DFT results

Compound & Symmetry & System & Theory & V/N [Å³ per atom] & experiment \\
\hline
EuZn2Ge2 & P4/nmm & - & CHGNet 0.3.0 (machine-learned potential) & 20.1 & - \\
Sr2NbTiO6 & P4/mmm & +3% biaxial strain in the (110) plane & DFT (PBEsol) & 12.9 & - \\
Pb2GaVO6 & P4/mmm & at 4 GPa & DFT (PBEsol) & 11.7 & - \\
BiSbSeTe2 & Pm & - & PBE+D3(BJ) & 30.9 & - \\
ScMo2Cr & P2/m & -1% biaxial strain in the (100) plane & DFT (PBE) & 15.7 & - \\
Pd5NiGe3 & Amm2 & +1.2% uniaxial strain along [010] & MACE-MPA-0 (machine-learned potential) & 15.0 & - \\
HfGeO4 & Cmmm & +3% biaxial strain in the (001) plane & DFT-LDA & 11.1 & unstrained HfGeO4 (I41/a): volume 10.34 Å³/atom (diffraction) \\
rhombohedral Sb & R-3m & -1% biaxial strain in the (0001) plane & DFT (PBEsol) & 29.6 & unstrained Sb (R-3m): volume 30.14 Å³/atom (diffraction) \\
SiO2 & P6422 & +1.2% uniaxial strain along [1-100] & non-SCC DFTB (tight binding) & 13.1 & unstrained SiO2 (P6222): volume 13.23 Å³/atom (diffraction) \\
Zr2PbO3 & P-6m2 & - & DFT-LDA & 13.9 & - \\
TaNbAl6 & C2/m & +3.6% biaxial strain in the (001) plane & PET-MAD-S 1.6 (machine-learned potential) & 16.5 & - \\
Ge3Si2C3 & Pm & - & MACE-MPA-0 (machine-learned potential) & 13.9 & - \\
MoGeSi & I4mm & +1.5% uniaxial strain along [001] & DFT (PBEsol) & 14.2 & - \\
A15 Mo3Si & Pm-3n & - & DFT (PBE) & 14.8 & volume 14.64 Å³/atom (diffraction) \\
W5Mo2 & I4/mmm & +2.4% biaxial strain in the (001) plane & PET-MAD-S 1.6 (machine-learned potential) & 16.4 & - \\
GaB5N4P2 & Amm2 & at 3 GPa & PBE+D3(BJ) & 10.8 & - \\